{"formula": "wurtzite gallium mononitride", "case": "(10-10) slab, slab thickness = 11.2 Å", "observed": "electron affinity 4.06 eV ((10-10) face, scanning tunnelling spectroscopy in vacuum)", "xc": "HSE06@PBE", "E_vac − E_CBM [eV]": 3.9}
{"formula": "zinc-blende ZnSe", "sg": "F-43m", "case": "(110) surface, 6.1 Å film", "observed": "electron affinity 4.12 eV ((110) face, photoemission ionisation energy minus band gap)", "xc": "DFT-PBE", "E_vac − E_CBM [eV]": 3.8}
{"formula": "wurtzite cadmium(II) telluride", "sg": "P63mc", "case": "(10-10) slab, slab thickness = 4.0 Å", "observed": "CdTe (F-43m): electron affinity 4.28 eV (p-type)", "xc": "HSE06@PBE", "E_vac − E_CBM [eV]": 3.5}
{"formula": "Mg2AsCl", "sg": "R3m", "case": "(11-20) slab, slab thickness = 10.9 Å", "xc": "PBE+D3", "E_vac − E_CBM [eV]": 3.8}
{"formula": "Ga3PAs2", "sg": "Imm2", "case": "(100) slab, slab thickness = 7.9 Å", "xc": "DFT-PBE", "E_vac − E_CBM [eV]": 4.0}
{"formula": "Rb5H4Cl", "sg": "I4/mmm", "case": "(001) surface, 12.4 Å film", "xc": "DFT-PBE", "E_vac − E_CBM [eV]": 0.8}
{"formula": "In4Ga2SeS5", "case": "sheet", "xc": "PBE+D3", "remark": "doubtful", "E_vac − E_CBM [eV]": 4.3}
{"formula": "MgGeBr6", "case": "iron atom occupying a germanium lattice site (Fe_Ge) in a sheet, sublattice concentration 1/4", "xc": "DFT-PBE", "E_vac − E_CBM [eV]": 6.2}
{"formula": "mercury(II) telluride (HgTe)", "sg": "P3221", "case": "(10-10) slab, slab thickness = 5.5 Å", "observed": "HgTe (F-43m): electron affinity 5.5 eV", "xc": "DFT-r2SCAN", "E_vac − E_CBM [eV]": 4.1}
{"formula": "CuPt-ordered InAs0.5Sb0.5", "case": "(11-20) slab, slab thickness = 4.5 Å", "xc": "r2SCAN+D3(BJ)", "E_vac − E_CBM [eV]": 3.6}
{"formula": "stannous sulfide (SnS)", "sg": "Pnma", "case": "(010) slab, slab thickness = 4.0 Å", "observed": "SnS (Pnma): electron affinity 3.65 eV (single crystal, 300 K, XPS and IPES)", "xc": "DFT-r2SCAN", "E_vac − E_CBM [eV]": 3.9}
{"formula": "Ge3SSeTe", "sg": "P3m1", "case": "(11-20) slab, slab thickness = 4.0 Å", "xc": "DFT-HSE06", "E_vac − E_CBM [eV]": 3.7}